Computed values

[PBE] Al1 In2 N4 Sc1 in No. 111, at the lattice parameters of ScGa2AlN4: calculated band gap = 1.85 eV
[PBEsol] Al2 In1 N3 in No. 8, +2.4% biaxial strain parallel to (010): calculated band gap = 1.21 eV
[revTPSS] Al2 Cd1 O6 Sn1 in No. 164, +1.5% biaxial strain parallel to (0001): calculated band gap = 0.00 eV
[B3LYP] Al1 In1 N3 Y1 in No. 156, -2% biaxial strain parallel to (0001): calculated band gap = 3.00 eV
[HSE06@PBE] Ge1 O4 Zr1 in No. 119: calculated band gap = 4.94 eV
[PBEsol] GeSi3 in P-6m2, +0.75% biaxial strain in the (11-20) plane: calculated band gap = 0.18 eV
[PBEsol] CsPt2Se3 in R-3m, at 4 GPa: calculated band gap = 0.81 eV
[vdW-DF-cx] Se1 Te7 W4 in No. 156: calculated band gap = 0.59 eV
[PBEsol0] GaSi2VO8 in I-4m2: calculated band gap = 3.29 eV
[HSE06@PBE] Ba1 Cd2 P2 in No. 164: calculated band gap = 1.36 eV; vs lab value: band gap = 1.46 eV (powder, photoluminescence)
[HSE06] Pt1 Se2 Te2 Ti1 in No. 164, at a pressure of 4 GPa: calculated band gap = 0.00 eV
[AM05] Ca2 O6 Sn1 Ti1 in No. 225: calculated band gap = 3.20 eV
[PBEsol] Cl4 Co1 Li2 in No. 65, +1.6% strain along [100], no Poisson relaxation (remark: doubtful: the gap is so narrow that the bands may be crossed or inverted): calculated band gap = 0.06 eV
[r²SCAN] Bi3 Na1 in No. 221: calculated band gap = 0.00 eV
[PBE] As1 Ga4 P1 Sb2 in No. 8, +1.6% biaxial strain parallel to (001) (remark: doubtful: the gap is so narrow that the bands may be crossed or inverted): calculated band gap = 0.14 eV
[HSE06] Bi2 Sb2 Se3 Te3 in No. 8 (remark: doubtful: the step to a band edge, which was taken from another method's bands, may not hold here): calculated band gap = 0.00 eV
[HSEsol] anatase (TiO2), +1% [110] uniaxial strain: calculated band gap = 3.50 eV; vs lab value: unstrained TiO2 (anatase, I41/amd): band gap = 3.2 eV
[PBEsol+D3(BJ)] N2 Si1 Zn1 in No. 160, +3% biaxial strain parallel to (10-10): calculated band gap = 0.50 eV
[HSE06] hexagonal WO3 in P6/mmm, at 8 GPa: calculated band gap = 1.75 eV; vs lab value: WO3 (P6/mmm): band gap = 2.81 eV (nanostructure, UV-vis diffuse reflectance)
[PBE] La2 Pt1 S6 Ti1 in No. 225: calculated band gap = 0.00 eV
[PBE] Hf1 O8 Ti3 in No. 12, +3% (100) biaxial strain, out-of-plane dimension fixed: calculated band gap = 1.84 eV
[HSE06@PBE] stibiocolumbite (SbNbO4), -0.5% biaxial strain parallel to (001): calculated band gap = 4.02 eV; vs lab value: unstrained SbNbO4 (Pna21): band gap = 3.1 eV (powder)
[LDA] In4Se3S in P3m1, +4.5% shear strain between [11-20] and [0001]: calculated band gap = 0.27 eV
[PBE] Co3 V1 in No. 139: calculated band gap = 0.00 eV
[HSE06@PBE] Ga3 In1 N4 in No. 156: calculated band gap = 1.80 eV; vs lab value: In0.25Ga0.75N (alloy, wurtzite, P63mc): band gap = 2.71 eV (film, spectroscopic ellipsometry)
[HSE06] Li2 Nb1 O6 Ta1 in No. 146: calculated band gap = 5.00 eV
[PBE+D4] AlInO3 in R-3c, +1% biaxial strain in the (0001) plane: calculated band gap = 1.83 eV
[r²SCAN] Ga1 Se1, sheet: calculated band gap = 2.46 eV
[PBE] Co1 Ni5 Sn2 in No. 38, at a pressure of 5 GPa: calculated band gap = 0.00 eV
[PBEsol] O2 Sn1 in No. 154: calculated band gap = 1.81 eV; vs lab value: O2 Sn1 (rutile, P42/mnm): band gap = 3.5 eV
[B3LYP] Hf3 O8 Si1 in No. 10: calculated band gap = 4.90 eV
[LAK] V2AlC MAX phase in P63/mmc, +2.4% uniaxial strain along [11-20], other dimensions held: calculated band gap = 0.00 eV; vs lab value: unstrained V2AlC (MAX phase, P63/mmc): band gap = 0 eV (a metal, no gap)